First-principles data

In the lab, MoN (P63mc) shows a volume of 10.01 Å³/atom (diffraction). Within DFT (LDA), WC-type MoN (P-6m2) is found to have a volume per atom of 9.7 Å3/atom.
Within revTPSS, CoCuAl4 (R-3m) is found to have a volume per atom of 15.2 Å3/atom.
Within PET-OMAD-S (machine-learned potential), CMo₂ (P3̄m1) is found to have a volume per atom of 12.3 Å3/atom.
TaAu3 (P63/mmc) was studied in DFT-PBEsol, where its volume per atom equals 17.1 Å3/atom.
Within SevenNet-0 (machine-learned potential), Re₂GaC (R3m) (remark: doubtful: it relaxed to a cell whose proportions differ from the given one's by over 8%) is found to have a volume per atom of 13.0 Å3/atom.
CsLiMnTe₂ (I4̄m2) was studied in DFT (r2SCAN) (remark: not the ground state), where its volume per atom equals 33.1 Å3/atom.
In the lab, unstrained ZrC (Fm-3m) shows a volume of 12.98 Å³/atom (298 K, diffraction). B1 ZrC (under biaxial strain of +3% in the (110) plane) was studied in hybrid DFT (HSE06), where its volume per atom equals 13.5 Å3/atom.
Experimentally, CuGaO2 (R-3m) has a volume of 11.32 Å³/atom (diffraction). delafossite CuGaO₂ was studied in DFT (LDA), where its volume per atom equals 10.8 Å3/atom.
CaMn₂Sb₂ (P2₁/m) was studied in DFT (r2SCAN) (remark: doubtful: it relaxed to a cell whose proportions differ from the given one's by over 8%), where its volume per atom equals 24.4 Å3/atom.
Experimentally, LaTaO4 (Cmc21) has a volume of 13.63 Å³/atom (diffraction). LaTaO₄ (I4₁/amd) was studied in PET-OMAD-S (machine-learned potential), where its volume per atom equals 16.8 Å3/atom.
Hf₄ZrTiSn₂ (I4/mmm) was studied in DFT-PBEsol, where its volume per atom equals 20.5 Å3/atom.
In the lab, unstrained W (Pm-3n) shows a volume of 16.42 Å³/atom (diffraction). Within DFT (r2SCAN), W (Pm3̄n) (under biaxial strain of -1.2% in the (110) plane) is found to have a volume per atom of 15.9 Å3/atom.